First-principles data

Compound & Symmetry & Case & observed & Functional & Result \\
\hline
potassium hexacyanoplatinate (K2Pt(CN)6) & P-31m & - & - & r2SCAN+rVV10 & calculated energy band gap 6.1 eV \\
iridarsenite (iridium diarsenide) & P2_1/c & (100) surface & - & DFT (r2SCAN) & Ead (intact H2, r2SCAN) -0.14 eV \\
titanium monosulphide (TiS) & P-6m2 & - & TiS (R-3m): volume 14.86 Å³/atom (diffraction) & DFT (r2SCAN) & volume per atom 15 A^3/atom \\
ZnBe2Se3 & Fdd2 & (010) surface & - & r2SCAN+rVV10 & semilocal electron affinity χ = E_vac − EC 3.02 eV; semilocal IP 6.07 eV \\